RbAuC2 (P4/mmm): calculated and measured properties

Highest zone-center phonon (calculated without LO-TO splitting). In the lab it is 1991 cm⁻¹ (powder, Raman). Calculations give 2023 cm⁻¹ with r2SCAN and 1983 cm⁻¹ with PBEsol.